PBE run on rock-salt LiBr (Fm3̄m), at 5 GPa (remark: without LO-TO splitting) finished: maximum zone-center phonon frequency (no LO-TO splitting) = 231 cm⁻¹ [experiment: LiBr (Fm-3m): highest zone-centre phonon = 170 cm⁻¹ (film, far-infrared transmission)]
optB88-vdW run on CsCl-type ZnLu finished: mean atomic volume = 20.5 Å³ per atom [experiment: volume = 21.27 Å³/atom (diffraction)]
PBEsol run on NbTaW2 (P4/mmm) (remark: without LO-TO splitting) finished: maximum zone-center phonon frequency (no LO-TO splitting) = 244 cm⁻¹
WC run on AlB2-type MgB2 (P6/mmm) finished: lowest zone-centre optic mode frequency (negative when imaginary) = 356.5 cm⁻¹
PBEsol run on MgCu2Ge (Fm-3m) finished: ΔE_f = -0.04 eV atom⁻¹
r2SCAN run on MoAlC₂ (P6̄m2) (remark: doubtful) finished: electron-phonon interaction constant lambda = 0.409
PET-MAD-S 1.6+D3(BJ) (machine-learned potential) run on Al₂NP (R3m), ε_biax = -0.8% in the (0001) plane finished: mean atomic volume = 14.5 Å³ per atom
LDA run on VHfCSi (P4/mmm) finished: mean density of states in a window of roughly ±0.2 eV centred on E_F = 0.658 states/eV per atom, Fermi velocity averaged over the Fermi surface = 3.078 10⁵ m/s
r2SCAN run on NiAs-type SnIr finished: mean density of states in a window of roughly ±0.2 eV centred on E_F = 0.367 states/eV per atom, Fermi velocity averaged over the Fermi surface = 8.494 10⁵ m/s, Drude ħω_p (rms average over x, y and z) = 6.442 eV, in-plane Drude plasma frequency = 6.965 eV, free-carrier plasma energy in the c direction = 5.242 eV, direction-averaged ρλ = 11.20 10⁻¹⁶ Ω m²
PBEsol run on 2H-SiC (P6₃mc), -1.2% uniaxial deformation along [0001] finished: lattice constant a = 3.081 angstrom, unit cell dimension c = 4.990 angstrom, mass density = 3.246 g cm⁻³, average distance from each atom to its closest neighbor = 1.881 angstrom, minimum distance from C to its nearest neighbors = 1.881 angstrom, longest C bond length in the first coordination shell = 1.883 angstrom [experiment: unstrained SiC (2H wurtzite, P63mc): density = 3.2 g/cm³ (single crystal, X-ray density, X-ray diffraction); unstrained SiC (2H, P63mc): a = 3.08 Å (approximate value)]
PBE run on ordered AlSb₀.₅As₀.₅ (P4̄m2) finished: mean atomic volume = 26.7 Å³ per atom
PBE run on TiSb₂ (I4/mcm) (remark: doubtful: it includes the strain energy of another functional's geometry) finished: ΔE_f = -0.33 eV atom⁻¹
PBEsol run on HgH₂ (P4₂/mnm) finished: elastic tensor component C33 = 23.87 GPa, elastic tensor component C44 = 7.50 GPa, isotropic Poisson ratio (VRH) = 0.296
revTPSS run on TiSe₂ (I4₁/amd) (remark: doubtful) finished: mean density of states in a window of roughly ±0.2 eV centred on E_F = 0.373 states/eV per atom
PBE run on beta-cristobalite SiO₂ (I4̄2d), +2% uniaxial deformation along [001] finished: harmonic average of the effective mass of holes over crystal directions = 3.335 m0
PET-OMAD-S (machine-learned potential) run on Al₂CuRu (P4/mmm) finished: elastic tensor component C44 = 102.0 GPa, isotropic Poisson ratio (VRH) = 0.272, polycrystalline longitudinal sound velocity = 6.261 km/s, shear sound speed (polycrystalline) = 3.504 km/s, elastic Debye temperature θ_D = 494.0 K